First-principles data

## Cs₃O (space group P6₃/mcm), (101̄0) facet
r²SCAN+rVV10 results
electron work function: 1.90 eV

## Sb₃Sn (space group R3̄m)
r²SCAN+rVV10 results
hyperbolic bandwidth: 0.00 eV
CIELAB chroma: 3
CIE L*: 90
a* value: -2
CIE b*: -2
minimum ħω_p over polarizations: 3.59 eV

## Cd₃Hf₂O₇ (space group Cmc2₁)
Boltzmann equation in r²SCAN results
Wigner coherence term as a fraction of the total lattice thermal conductivity at 300 K (r2SCAN, Boltzmann transport): 18.17 %
κL,max/κL,min at 300 K (r2SCAN, BTE): 1.15
lowest directional κL at 300 K (r2SCAN): 2.54 W/m-K
mean ratio of phonon line width to phonon frequency at 300 K (DFT-BTE, r2SCAN): 3.11 %
orientation-averaged phonon thermal conductivity at 300 K from r²SCAN Boltzmann transport calculations: 2.79 W/m-K

## Nd3AlS6 (space group Cmc21)
r²SCAN results
λ (r2SCAN, electron doping of 0.1 e/atom): 0.82
logarithmic average phonon frequency ω_log at a doping of 0.1 electrons per atom in r2SCAN: 14.2 meV
r2SCAN superconducting transition temperature from anisotropic theory with 0.1 added electrons per atom: 8.5 K
Tc at 0.1 e/atom electron doping (r2SCAN): 7.7 K

## chalcopyrite As₂BeSn, temperature: 900, bands: hse06, carriers: holes, doping: 19
AMSET without the carriers' screening of phonons (r²SCAN's bands fitted to HSE06's, without spin-orbit coupling) results
polar optical phonon (POP) fraction of intrinsic hole scattering at 900 K: 85 %
intrinsic hole–polar-phonon scattering rate at 900 K: 46.4 per ps
electrical conductivity σ computed with AMSET for 10¹⁹ cm⁻³ hole doping at 900 K: 105 S/cm
Seebeck coefficient calculated with AMSET at 900 K and a hole concentration of 10¹⁹ cm⁻³: 452 μV K⁻¹

## Ga₂MgN₄Si (space group Pmn2₁)
r²SCAN results
bulk elastic modulus: 193 GPa

## Nb4H3Se2S6 (space group P-6m2)
G₀W₀@r²SCAN results
quasiparticle band narrowing at the Fermi energy (G₀W₀ on top of r²SCAN): -22 %
r2SCAN+G0W0 occupied QP bandwidth: 5.81 eV
Z(EF) from r2SCAN-based G0W0: 0.681

## MoSn₂ (space group P6₂22)
r²SCAN results
formation enthalpy: 0.06 eV per atom

## In₂S₃ (space group I4₁md)
r²SCAN+rVV10, for one domain at 0 K results
absolute value of the piezoelectric charge constant d33 along the c axis: 5.7 pC/N

## Dy₂Se₃ (space group Pnma)
HSE06+D3 results
density: 8.10 g cm⁻³
energy relative to competing phases: -86 meV per atom

## YInS3 (space group Pnma)
r²SCAN results
average sound velocity vm: 3.11 km/s
maximum speed of sound in any direction: 5.96 km/s
lowest elastic wave velocity along any direction: 2.43 km/s
acoustic impedance Z (polycrystal): 24.5 MRayl
Cahill minimum thermal conductivity κ_min at 300 K: 0.72 W/m-K

## Ti2MnB2 (space group P4/mbm), (111) surface, no spin
r²SCAN results
surface formation energy: 3.51 J/m²

## Mg2PN3 (space group Cmc21)
HSE06, without spin-orbit coupling results
calculated energy gap of the photodiode's absorbing layer: 5.09 eV

## LaNi₄Rh (space group Cmmm)
r²SCAN, from the Fermi surface results
mean free-carrier plasma frequency ωpl: 3.71 eV

## Rb2NaCrF6 (space group Fm-3m)
r²SCAN+U results
mean atomic volume: 14.8 Å3/atom
lab value: volume 14.91 Å³/atom (diffraction)

## Ba2VBr6 (space group P21/c)
r²SCAN+rVV10 results
formation enthalpy: -2.12 eV per atom